Simulation summary

| formula | symmetry | case | theory | remark | result | lab value |
|---|---|---|---|---|---|---|
| Zn2In2S5 | R3m | -2.25% biaxial strain in the (11-20) plane, other dimensions held | rev-vdW-DF2 | - | strain-induced change in total energy 10.25 meV/atom; mean biaxial stress (tension positive) -3.302 GPa | - |
| Zr$_6$FeCd$_5$ | Immm | - | GAM | doubtful: it includes the strain energy of another functional's geometry | formation energy from the elements 0.12 eV per atom | - |
| CrPt$_6$Tl | P4/mmm | - | revTPSS | - | electronic density of states near the Fermi level (within about 0.2 eV) 1.017 states/eV per atom; spin polarization ratio near the Fermi energy 39.71 %; largest local magnetic moment (spin contribution) 2.552 μB | - |
| Cs$_2$Fe$_3$SnF$_{12}$ | R$\bar{3}$m | - | PBE+U | - | net magnetization 0.67 μ_B/atom | - |
| Co$_3$Cu$_3$Al$_2$ | Amm2 | - | GGA-PBEsol | doubtful | net magnetization 0.29 μ_B/atom | - |
| KFeSe$_3$ | R$\bar{3}$m | - | GGA-PBEsol | - | net magnetization 0.05 μ_B/atom | - |
| Na$_2$TcFCl$_5$ | I4mm | - | GGA-PBEsol | without LO-TO splitting | highest-frequency Γ mode without LO–TO splitting 562 1/cm | - |
| La$_2$TiGeO$_7$ | Cmc2$_1$ | shear strain of +3% between the [001] and [100] directions | GGA-PBEsol | doubtful | electron band mass 2.47 m_e | - |
| Ag$_3$CrH$_6$ | C2/m | - | GGA-PBEsol | - | ρ 6.885 g/cc; mean nearest-neighbor separation 1.776 Å; a 8.895 Å; b 5.038 Å; lattice parameter c 4.734 Å; conventional unit cell angle β 119.8 ° | - |
| Y2C3 | I-43d | at 16 GPa | HSE | - | theoretical VBM–CBM gap 0.00 eV | Y2C3 (I-43d) at ambient pressure: band gap 0 eV (a metal, no gap) |
| Mn1 O6 Sr2 W1 | P21/c, monoclinic | - | DFT-LDA | not the ground state | net magnetization 0.50 μ_B/atom | - |
| Re$_3$S$_3$Se$_2$Te | P3m1 | - | rev-vdW-DF2+SOC | - | net magnetization 0.03 μ_B/atom | - |
| Ge | R-3m | - | vdW-DF3-opt2 | - | cell volume per atom 19.6 Å3/atom | Ge (Fd-3m): volume 22.64 Å³/atom (298 K, diffraction) |
| MgNi2O4 | Cmcm | - | MS-PBEl | - | electronic density of states near the Fermi level (within about 0.4 eV) 0.212 states/eV per atom; spin polarization ratio near the Fermi energy 98.82 %; largest local magnetic moment (spin contribution) 0.933 μB | - |
| ScMnF$_5$ | C2/c | - | HSE | - | net magnetization 0.71 μ_B/atom | - |
| BaSrCo$_4$P$_8$ | P4/mmm | under biaxial strain of +1% in the (001) plane | PBEsol+DMFT | - | largest long-lived d-shell local moment in the paramagnetic state 0.187 μB; largest equal-time local magnetic moment of any d shell 1.361 μB; mass enhancement m*/m 1.286 | - |